Simulation summary

[r2SCAN] In6S2OSe6 (Imm2): theoretical band gap = 1.44 eV
[PET-OMat-S (machine-learned potential)] La₃Tl (Pm3̄m): volume = 32.8 Å³ per atom; vs experimental value: volume 32.39 Å³/atom (diffraction)
[PET-OMat-S (machine-learned potential)] MgCd₂HgS₄ (P3m1): lowest optical phonon at the zone centre (negative if imaginary) = 29.30 cm⁻¹
[MGGAC] calcium plumbate (I4/mmm): hole mass (harmonic mean over directions) = 1.406 m_e
[r2SCAN] Cs₂Ag₂ZrSe₄ (P1): volume = 33.6 Å³ per atom
[r2SCAN+D3(BJ)] HfO₃ (Cmcm), ε_biax = -1% in the (010) plane: onset of strong absorption (10 per μm) = 6.311 eV, reflectance at 589 nm = 11.41 %, refractive index at 589 nm = 2.020, extinction coefficient at 589 nm = 0.000, refractive index at 193 nm = 2.619, extinction coefficient at 193 nm = 0.198
[mBJ] tetragonal strontium nickel tungstate, uniaxial strain ε = +2% along [001]: largest spin moment on one atom = 1.803 μB; vs experimental value: Sr2NiWO6 (I4/m): ordered moment 1.9 μB (for Ni, give or take 0.2, at 1.5 K, by neutron diffraction, on a powder)
[PBEsol] Ni₅CuGe₂ (R3̄m): volume = 11.1 Å³ per atom
[PET-OMat-S+D3(BJ) (machine-learned potential)] Cd₅Mg₂S₆Se (R3m): bulk modulus = 57 GPa
[rMS-RPBEl] Ba₄Mg₃Li (P4/mmm): volume = 43.7 Å³ per atom
[PET-OMAD-S (machine-learned potential)] Rb2LiI3Br6 (C2/m): lowest optical phonon at the zone centre (negative if imaginary) = -96.22 cm⁻¹
[HSE06] Cs₂Te₅ (C2/m): theoretical band gap = 1.24 eV